{"formula": "GaTe", "case": "two-dimensional crystal", "xc": "PBE0@PBE", "electron affinity (EA) [eV]": 2.86}
{"formula": "W3Mo5N8", "sg": "P-6m2", "case": "-2.25% biaxial strain in the (0001) plane, other dimensions held", "xc": "MACE-MPA-0 (machine-learned potential)", "elastic strain energy [meV/atom]": 36.76, "average in-plane stress (tensile positive) [GPa]": -28.27}
{"formula": "TiSn3S8", "case": "sheet, on the lattice of ZrSn3S8", "xc": "PBEsol", "E_vac − E_VBM [eV]": 6.51}
{"formula": "Cu3In2AlO6", "sg": "C2/m", "case": "+2% uniaxial strain along [100]", "xc": "optB88-vdW", "remark": "doubtful", "directionally averaged hole effective mass (harmonic mean) [mₑ]": 4.029}
{"formula": "PtNi3GeSi3", "sg": "Pm", "case": "+1% biaxial strain in the (001) plane", "xc": "PBEsol", "first-shell Ni bond distance (max.) [Å]": 2.808, "relative change in the (001) interplanar spacing [%]": -1.006}
{"formula": "MgCo4O5", "sg": "R3m", "xc": "PBE", "heat of formation [eV per atom]": -1.07}
{"formula": "TiGeO4", "sg": "Cmmm", "xc": "LDA", "mean atomic volume [A^3/atom]": 9.7}
{"formula": "beta-HgS", "sg": "F-43m", "xc": "HSE06", "theoretical minimum direct band gap [eV]": 0.377, "measured": "HgS (F-43m): optical gap 0.54 eV (film, absorption edge from transmission and reflection)"}
{"formula": "Ti2RhAl", "sg": "P4/mmm", "xc": "MACE-MPA-0 (machine-learned potential)", "remark": "doubtful: it relaxed to a cell whose proportions differ from the given one's by over 8%", "mean atomic volume [A^3/atom]": 15.3}
{"formula": "GeSb2Se2Te2", "case": "two-dimensional crystal", "xc": "HSE06@PBE", "remark": "doubtful", "electron affinity (EA) [eV]": 5.41}
{"formula": "GeSi9", "sg": "R3m", "case": "-2% uniaxial strain along [1-100]", "xc": "SevenNet-0 (machine-learned potential)", "elastic strain energy [meV/atom]": 3.203, "tension-positive uniaxial stress [GPa]": -2.418}
{"formula": "Au4Zn", "sg": "R-3m", "case": "-1.2% biaxial strain in the (0001) plane", "xc": "MACE-MPA-0 (machine-learned potential)", "mean atomic volume [A^3/atom]": 17.4}
{"formula": "TiTaW", "sg": "Imma", "case": "-1.2% uniaxial strain along [001]", "xc": "SevenNet-l3i5 (machine-learned potential)", "mean atomic volume [A^3/atom]": 17.0}
{"formula": "Mn2Fe5", "sg": "R-3m", "case": "+4.5% uniaxial strain along [0001]", "xc": "LDA", "remark": "doubtful", "mean density of states in a window of roughly ±0.2 eV centred on EF [states/eV per atom]": 1.806}
{"formula": "Al2PAs", "sg": "Pm", "xc": "PBE", "remark": "doubtful: it includes the strain energy of another functional's geometry", "energy per atom referenced to the Cm atomic arrangement [meV/atom]": 2.310}
{"formula": "In3AlP2As2", "sg": "R3m", "case": "on the lattice of Ga3AlP2As2", "xc": "PBE", "mean NN distance [Å]": 2.404, "average distance from the In site to its 4 nearest neighbors [Å]": 2.458}